Simulation summary

Crystal; Symmetry; System; Functional; Remark; Atomic volume [Å³ per atom]; observed
LiNbPtHg; F-43m, no. 216; -; LDA; -; 15; -
LaHgPO; P4/nmm; -; PBEsol; -; 19; -
GePb2Te3; P-3m1, no. 164; at 4 GPa; optB88-vdW; -; 30; -
Cr3Si-type trimolybdenum silicide; -; -; HSE06; -; 14; volume = 14.58 Å³/atom (diffraction)
Hf4Co; I4/m, no. 87; at 6 GPa; SevenNet-0 (machine-learned potential); -; 19; -
PbGe7; I-42m, no. 121; -; r²SCAN; -; 25; -
ordered Mg0.5Hg0.5Te; I-42d, no. 122; at 1 GPa; r²SCAN; -; 34; -
Cu3Sn; Pm-3m, no. 221; -; LDA; -; 13; Cu3Sn (Cmcm): volume = 14.29 Å³/atom (293 K, diffraction)
K2HfH6; P-62m; +1.5% biaxial strain in the (0001) plane; TM; -; 12; -
MgRhF6; R-3, no. 148; -; HISS; -; 13; -
PdPbF6; R-3; +1% biaxial strain in the (0001) plane; PBEsol; doubtful: two programs disagree under PBEsol; 16; -
SrCu2Te2; I4/mmm, no. 139; +1.2% uniaxial strain along [100]; rev-vdW-DF2; -; 25; -